We ran PET-OMat-S (machine-learned potential) on Co₆HfTaTiSi₆ [Fmm2, orthorhombic] and found that its mean atomic volume is 13 A^3/atom.
We ran HSE06 on Pd6Au5Ag [P2/m] and found that its mean atomic volume is 16 A^3/atom.
When ZrNbSe₄ [P2/m, monoclinic] (+1.5% uniaxial strain along [001]) is calculated with rev-vdW-DF2, the mean atomic volume is 23 A^3/atom.
We ran CHGNet 0.3.0 (machine-learned potential) on U₂TlSe₆ [Immm, orthorhombic] and found that its mean atomic volume is 28 A^3/atom. Experiment gives U2TlSe6 (Immm) a volume of 26.97 Å³/atom (100 K, diffraction).